Simulation summary

r2SCAN meta-GGA run on BeGeSi₂₉N₄₀ [Pm] finished: cell volume per atom = 10.3 Å³ per atom
the study of adsorption in HSE06+D4 (starting from r2SCAN's structures) run on cubic GaN, (110) slab, slab: large (remark: at this coverage) finished: hydrogen adsorption energy E_ads at the HSE06-D4 level = -0.34 eV
r2SCAN meta-GGA run on titanium vanadium carbide (Ti₆V₇C₁₂) [R3̄] finished: net magnetic moment μ = 0.00 μB/atom
HSE06 hybrid DFT run on Ba₁₃In₁₄OSe₁₂ [Cm] finished: theoretical band gap = 0.00 eV
r2SCAN meta-GGA run on PrNi4Cd [F-43m] (remark: 4f moments left out) finished: max. atomic moment = 0.25 μ_B, μ_0M_s = 0.10 T, absolute DOS spin polarization at E_F = 47 %, energy of the lowest non-ferromagnetic order relative to the ferromagnetic state = 5 meV per magnetic atom
r2SCAN meta-GGA run on titanium selenide (Ti₅Se₄) [I4/m], (110) slab finished: NH₃ adsorption energy ΔE_ads in the molecular state from r2SCAN = -0.99 eV
HSE06 hybrid DFT run on tin vanadium oxide (Sn₃V₄O₁₆) [C2/m] finished: theoretical E_g^dir = 2.35 eV, theoretical band gap with SOC = 2.16 eV
r2SCAN+rVV10 run on yttrium bismuth scandium oxide (YBi₂ScO₈) [P2/c] finished: cell volume per atom = 13.0 Å³ per atom
r2SCAN meta-GGA run on calcium tin fluoride (CaSn₃F₁₂) [P1̄] finished: shear modulus = 11 GPa, elastic modulus (E) = 25 GPa
r2SCAN meta-GGA run on Cs₂Ga₂O(BO₃)₂ [P321] finished: cell volume per atom = 16.4 Å³ per atom; vs observed: Cs2Ga2O(BO3)2 (P21/c): volume 16.25 Å³/atom (295 K, diffraction)
r2SCAN meta-GGA run on scandium nickel arsenide (ScNiAs) [Pnma] finished: ΔE_f = -1.09 eV atom⁻¹
r2SCAN meta-GGA run on Y₂NH₃ [Pn3̄m] finished: shear modulus = 68 GPa, elastic modulus (E) = 167 GPa
r2SCAN+rVV10 run on barium tin arsenide (BaSnAs₂) [I4/mcm] finished: density ρ = 6.00 g/cm3, formation energy ΔE_cp relative to the most competing phases = 1 meV atom⁻¹, cohesive energy per atom = 3.75 eV atom⁻¹
r2SCAN meta-GGA run on lutetium niobium oxide (LuNb₃O₆) [P6₃/mcm] finished: cell volume per atom = 12.5 Å³ per atom
the study of adsorption in BEEF-vdW (on RPBE's structures) run on fcc Pt, (111) slab finished: Bayesian error estimate σ for the adsorption energy of hydrogen (BEEF-vdW) = 0.13 eV, BEEF-vdW ensemble spread in ΔE_ads(CO) = 0.24 eV, Bayesian error estimate (BEEF-vdW) for the difference in hydrogen and CO adsorption energies = 0.15 eV
r2SCAN meta-GGA run on lithium vanadium phosphide (LiVP) [P4/nmm] finished: net magnetic moment μ = 0.00 μB/atom
r2SCAN+rVV10 run on NbSeS [P321] finished: sliding energy barrier = 0.22 meV Å⁻², sliding energy barrier (higher value if there are two interlayer gaps) = 0.22 meV Å⁻²
r2SCAN meta-GGA run on thallium sulfide (Tl₂S) [P6₃/mmc] finished: ΔE_f = -0.43 eV atom⁻¹; vs observed: Tl2S (R-3): formation enthalpy -22.7 kcal/mol (298 K)
r2SCAN+U run on iron titanium tin oxide (FeTi₄Sn₃O₁₆) [C2/m] finished: ΔE_f = -2.52 eV atom⁻¹
r2SCAN meta-GGA run on calcium zinc carbide (Ca₃ZnC) [Pm3̄m] finished: density ρ = 2.55 g/cm3, formation energy ΔE_cp relative to the most competing phases = 296 meV atom⁻¹, cohesive energy per atom = 2.97 eV atom⁻¹, N(E_F) = 0.62 per eV per atom
r2SCAN+rVV10 run on CsNaSr₂Ru₆As₆ [P4mm] finished: weighted surface energy of the Wulff shape = 0.39 J m⁻², largest {hkl} Wulff area fraction = 80 %, equilibrium crystal shape (ECS) flatness = 8.06, elongation of the equilibrium crystal habit = 1, sphericity (Wulff construction) = 0.50
r2SCAN meta-GGA run on SnSi₂₃O₄₈ [Cmmm] finished: density ρ = 4.44 g/cm3, formation energy ΔE_cp relative to the most competing phases = 165 meV atom⁻¹, cohesive energy per atom = 6.24 eV atom⁻¹
r2SCAN meta-GGA run on HfCo₃ intermetallic [Pm3̄m] finished: max. atomic moment = 1.21 μ_B, μ_0M_s = 0.64 T, absolute DOS spin polarization at E_F = 94 %; vs observed: HfCo3 (C15, Fd-3m): saturation moment per atom 0.09 μB
HSE06 hybrid DFT run on GeO₂ [Pbca] finished: net magnetic moment μ = 0.00 μB/atom
HSE06 hybrid DFT run on MgZnPBr [Pna2₁] finished: theoretical band gap = 3.65 eV
PBEsol ΔSCF, scaled to measurement run on γ-Ca₂SiO₄ [Pnma], site: Ca2 finished: estimated energy of the first Ce³⁺ 4f–5d absorption band = 3.35 eV
r2SCAN meta-GGA run on lead aluminum tantalum oxide (Pb₂AlTaO₆) [Fm3̄m] finished: net magnetic moment μ = 0.00 μB/atom
r2SCAN+rVV10 run on VO(AsO₄) [P4/n] finished: shear modulus = 46 GPa, elastic modulus (E) = 107 GPa
r2SCAN meta-GGA run on manganese silicide (MnSi) [Pnma], (010) slab finished: γ_surf = 1.62 J m⁻²
r2SCAN+rVV10 run on Al2TeS2 [I41md] finished: cell volume per atom = 25.2 Å³ per atom
r2SCAN meta-GGA run on Gd₄SiO₄(AsO₄)₃ [P4̄m2] (remark: the magnetic order is undecided) finished: net magnetic moment μ = 0.04 μB/atom
HSE06+D3 run on LiAl₂SbTe₂ [I4̄m2] finished: cell volume per atom = 28.0 Å³ per atom